Computed values

Calculations on Co$_2$Fe$_3$ in I4/mmm, no. 139 with PBEsol yield an a-axis length of 2.798 angstrom, a unit-cell parameter c of 14.04 angstrom, a mass density of 8.623 g/cc, a mean distance to the closest neighbouring atom of 2.423 angstrom, a distance from cobalt to the closest atom in its first coordination shell of 2.421 angstrom and a longest Co bond length in the first coordination shell of 2.425 angstrom.

Calculations on ScBP$_2$ in P$\bar{3}$m1, no. 164 (external pressure of 7.5 GPa) with r2SCAN yield an a-axis length of 3.232 angstrom, a unit-cell parameter c of 12.59 angstrom, a mass density of 3.434 g/cc, a mean distance to the closest neighbouring atom of 2.210 angstrom, a distance from boron to the closest atom in its first coordination shell of 1.957 angstrom and a longest B bond length in the first coordination shell of 1.957 angstrom.

With rev-vdW-DF2, we obtain for ordered MoSSe$_{0.5}$Te$_{0.5}$ in P3m1, no. 156 an a-axis length of 3.291 angstrom, a unit-cell parameter c of 12.96 angstrom, a mass density of 6.316 g/cc and a mean distance to the closest neighbouring atom of 2.493 angstrom.

With PBEsol, we obtain for ordered LiTa$_{0.5}$Nb$_{0.5}$O$_3$ in R$\bar{3}$, no. 148 (-3.6% strain applied along the [0001] axis) an a-axis length of 5.228 angstrom, a unit-cell parameter c of 13.23 angstrom, a mass density of 6.103 g/cc, a mean distance to the closest neighbouring atom of 1.977 angstrom, a distance from tantalum to the closest atom in its first coordination shell of 1.976 angstrom and a longest Ta bond length in the first coordination shell of 1.976 angstrom.

In the lab, unstrained NaCrSe2 (α-NaFeO2 type, R-3m) shows a = 3.729 Å (hexagonal axes). With r2SCAN, we obtain for NaCrSe2 in R-3m (+2% biaxial strain in the (0001) plane) an a-axis length of 3.833 angstrom, a unit-cell parameter c of 19.95 angstrom, a mass density of 4.570 g/cc, a mean distance to the closest neighbouring atom of 2.684 angstrom, a distance from selenium to the closest atom in its first coordination shell of 2.589 angstrom and a longest Se bond length in the first coordination shell of 2.589 angstrom.

With PBEsol, we obtain for GeSi$_2$N$_4$ in Pm, no. 6 (external pressure of 3 GPa) an a-axis length of 7.720 angstrom, a b of 2.955 angstrom, a unit-cell parameter c of 7.731 angstrom, a mass density of 4.009 g/cc, a mean distance to the closest neighbouring atom of 1.747 angstrom and a distance from silicon to the closest atom in its first coordination shell of 1.716 angstrom.

Calculations on BaSrHfTiO6 in P4/nmm (-0.75% biaxial strain in the (001) plane) with PBEsol yield an a-axis length of 5.687 angstrom, a unit-cell parameter c of 8.069 angstrom, a mass density of 6.964 g/cc, a mean distance to the closest neighbouring atom of 2.145 angstrom, a distance from barium to the closest atom in its first coordination shell of 2.810 angstrom and a longest Ba bond length in the first coordination shell of 2.887 angstrom.

Calculations on Hf2ZrS6 in P-3m1 (-1.5% biaxial strain in the (0001) plane) with PBE+D3(BJ) yield an a-axis length of 3.556 angstrom, a unit-cell parameter c of 17.32 angstrom, a mass density of 5.608 g/cc, a mean distance to the closest neighbouring atom of 2.532 angstrom, a distance from hafnium to the closest atom in its first coordination shell of 2.527 angstrom and a longest Hf bond length in the first coordination shell of 2.527 angstrom.

With PBEsol, we obtain for Li2FeCuO4 in I-4m2 (-1.5% [001] uniaxial strain) an a-axis length of 4.049 angstrom, a unit-cell parameter c of 8.159 angstrom, a mass density of 4.896 g/cc, a mean distance to the closest neighbouring atom of 1.935 angstrom, a distance from iron to the closest atom in its first coordination shell of 1.830 angstrom and a longest Fe bond length in the first coordination shell of 2.026 angstrom.

Calculations on SrMgHfTiO6 in Pmm2 with PBEsol yield an a-axis length of 5.560 angstrom, a b of 5.612 angstrom, a unit-cell parameter c of 4.160 angstrom, a mass density of 5.555 g/cc and a mean distance to the closest neighbouring atom of 1.994 angstrom.

With PBEsol, we obtain for ordered Mg$_{0.125}$Cd$_{0.375}$Zn$_{0.5}$O in P3m1, no. 156 (biaxially strained by -2% in the (0001) plane) an a-axis length of 6.584 angstrom, a unit-cell parameter c of 5.598 angstrom, a mass density of 5.934 g/cc, a mean distance to the closest neighbouring atom of 1.994 angstrom, a distance from zinc to the closest atom in its first coordination shell of 1.951 angstrom and a longest Zn bond length in the first coordination shell of 2.028 angstrom.

Measurements on TaO2 (tetragonal, P42/mnm) at ambient pressure find a = 4.709, c = 3.065 Å and a density of 10 g/cm³ (298 K). Calculations on rutile tantalum(IV) oxide (external pressure of 6 GPa) with PBEsol yield an a-axis length of 4.917 angstrom, a unit-cell parameter c of 2.835 angstrom, a mass density of 10.32 g/cc, a mean distance to the closest neighbouring atom of 1.993 angstrom and a mean Ta-site bond distance (CN = 6) of 2.032 angstrom.

With PBEsol, we obtain for GeSi$_2$ in P3m1, no. 156 an a-axis length of 3.875 angstrom, a unit-cell parameter c of 19.21 angstrom, a mass density of 3.426 g/cc and a mean distance to the closest neighbouring atom of 2.374 angstrom.

With PBEsol, we obtain for AlCuNi$_6$ in P4/mmm, no. 123 an a-axis length of 3.502 angstrom, a unit-cell parameter c of 7.013 angstrom, a mass density of 8.548 g/cc and a mean distance to the closest neighbouring atom of 2.470 angstrom.

Experiment gives unstrained ZnS (4H, P63mc) a = 3.806, c = 12.44 Å. Experiment gives unstrained ZnS (phase not stated) a density of 4.09 g/cm³ (300 K). Calculations on 4H-zinc monosulfide in P6$_3$mc, no. 186 (biaxially strained by +3% in the (0001) plane) with r2SCAN yield an a-axis length of 3.922 angstrom, a unit-cell parameter c of 12.24 angstrom, a mass density of 3.969 g/cc, a mean distance to the closest neighbouring atom of 2.344 angstrom, a distance from zinc to the closest atom in its first coordination shell of 2.342 angstrom and a longest Zn bond length in the first coordination shell of 2.376 angstrom.

When unstrained Ga2O3 (R-3c) is measured, a = 4.982, c = 13.433 Å (powder). When unstrained Ga2O3 (α, R-3c) is measured, the density is 6.4 g/cm³. With r2SCAN, we obtain for α-gallium sesquioxide (biaxially strained by -2.4% in the (0001) plane) an a-axis length of 4.866 angstrom, a unit-cell parameter c of 13.68 angstrom, a mass density of 6.655 g/cc, a mean distance to the closest neighbouring atom of 1.903 angstrom, a distance from gallium to the closest atom in its first coordination shell of 1.903 angstrom and a longest Ga bond length in the first coordination shell of 2.052 angstrom.

When Ag2Sc (I4/mmm) is measured, a = 3.519, c = 8.992 Å (MoSi2 type). Calculations on Ag$_2$Sc in I4/mmm, no. 139 with PBE yield an a-axis length of 3.566 angstrom, a unit-cell parameter c of 8.977 angstrom, a mass density of 7.585 g/cc and a mean distance to the closest neighbouring atom of 2.930 angstrom.

Calculations on PtW in P4/mmm, no. 123 (-1.5% strain applied along the [110] axis) with PBE yield an a-axis length of 2.730 angstrom, a unit-cell parameter c of 4.167 angstrom, a mass density of 20.27 g/cc, a mean distance to the closest neighbouring atom of 2.730 angstrom, a distance from platinum to the closest atom in its first coordination shell of 2.730 angstrom and a longest Pt bond length in the first coordination shell of 2.856 angstrom.

Calculations on BiGaFe$_3$Mn$_3$ in P$\bar{6}$m2, no. 187 with PBE yield an a-axis length of 5.432 angstrom, a unit-cell parameter c of 4.239 angstrom, a mass density of 9.367 g/cc, a mean distance to the closest neighbouring atom of 2.532 angstrom, a distance from gallium to the closest atom in its first coordination shell of 2.699 angstrom and a longest Ga bond length in the first coordination shell of 2.722 angstrom.

With PBEsol, we obtain for TiSiC$_2$ in P6$_3$mc, no. 186 an a-axis length of 3.222 angstrom, a unit-cell parameter c of 10.27 angstrom, a mass density of 3.595 g/cc and a mean distance to the closest neighbouring atom of 1.912 angstrom.

Calculations on tantalum dioxide fluoride (TaO$_2$F) in P4/mmm, no. 123 (-1.5% strain applied along the [110] axis) with PBEsol yield an a-axis length of 3.854 angstrom, a unit-cell parameter c of 4.064 angstrom, a mass density of 6.384 g/cc, a mean distance to the closest neighbouring atom of 1.953 angstrom, a distance from oxygen to the closest atom in its first coordination shell of 1.927 angstrom and a longest O bond length in the first coordination shell of 1.927 angstrom.

Calculations on Pr4Mn3Ge16 in P4/mmm with PBE yield an a-axis length of 6.166 angstrom and a unit-cell parameter c of 11.72 angstrom.

With PBE+D3(BJ), we obtain for AlBNP in P$\bar{6}$m2, no. 187 an a-axis length of 3.156 angstrom, a unit-cell parameter c of 6.513 angstrom, a mass density of 2.446 g/cc and a mean distance to the closest neighbouring atom of 1.822 angstrom.

With r2SCAN, we obtain for ordered In$_{0.8}$Al$_{0.2}$P$_{0.4}$Sb$_{0.6}$ in Imm2, no. 44 (biaxially strained by -0.5% in the (001) plane) an a-axis length of 4.358 angstrom, a b of 4.388 angstrom, a unit-cell parameter c of 31.15 angstrom, a mass density of 5.093 g/cc, a mean distance to the closest neighbouring atom of 2.656 angstrom and a distance from aluminum to the closest atom in its first coordination shell of 2.480 angstrom.

Calculations on BiMn$_2$Li$_2$O$_6$ in C2/m, no. 12 with PBE+U yield an a-axis length of 5.756 angstrom, a b of 9.318 angstrom, a unit-cell parameter c of 5.472 angstrom and a ∠(a, c) of the conventional cell of 110.4 degrees.

Calculations on Nb4AsP3 in C2 with LDA yield an a-axis length of 4.718 angstrom, a b of 11.31 angstrom, a unit-cell parameter c of 4.718 angstrom, a mass density of 7.116 g/cc, a mean distance to the closest neighbouring atom of 2.515 angstrom and a ∠(a, c) of the conventional cell of 90.40 degrees.

Calculations on InYF$_6$ in P4/mmm, no. 123 (biaxially strained by +0.75% in the (110) plane) with r2SCAN yield an a-axis length of 4.256 angstrom, a unit-cell parameter c of 8.533 angstrom, a mass density of 3.413 g/cc, a mean distance to the closest neighbouring atom of 2.105 angstrom, a distance from indium to the closest atom in its first coordination shell of 2.066 angstrom and a longest In bond length in the first coordination shell of 2.128 angstrom.

With PBE+U, we obtain for ReNi$_5$O$_8$ in Cm, no. 8 an a-axis length of 10.30 angstrom, a b of 6.053 angstrom, a unit-cell parameter c of 6.099 angstrom and a ∠(a, c) of the conventional cell of 125.2 degrees.

Calculations on Si$_2$COS in Cc, no. 9 (-2.4% strain applied along the [010] axis) with PBEsol yield an a-axis length of 9.359 angstrom, a b of 6.027 angstrom, a unit-cell parameter c of 5.453 angstrom, a mass density of 2.514 g/cc, a mean distance to the closest neighbouring atom of 1.783 angstrom and a distance from oxygen to the closest atom in its first coordination shell of 1.642 angstrom.

With PBEsol, we obtain for CsRbGe2Cl6 in Pm (+1.6% uniaxial strain along [100]) an a-axis length of 5.923 angstrom, a b of 6.976 angstrom, a unit-cell parameter c of 7.939 angstrom, a mass density of 3.047 g/cc, a mean distance to the closest neighbouring atom of 2.545 angstrom and a distance from germanium to the closest atom in its first coordination shell of 2.328 angstrom.

Calculations on ScCsBr$_2$Cl in P4/mmm, no. 123 (biaxially strained by +1.5% in the (110) plane) with PBEsol yield an a-axis length of 5.368 angstrom, a unit-cell parameter c of 5.127 angstrom, a mass density of 4.195 g/cc, a mean distance to the closest neighbouring atom of 2.841 angstrom, a distance from scandium to the closest atom in its first coordination shell of 2.563 angstrom and a longest Sc bond length in the first coordination shell of 2.684 angstrom.

Calculations on MoTaHfC$_3$ in C2/c, no. 15 (-2% strain applied along the [010] axis) with PBE yield an a-axis length of 5.533 angstrom, a b of 9.332 angstrom, a unit-cell parameter c of 5.521 angstrom, a mass density of 12.13 g/cc, a mean distance to the closest neighbouring atom of 2.209 angstrom and a distance from carbon to the closest atom in its first coordination shell of 2.190 angstrom.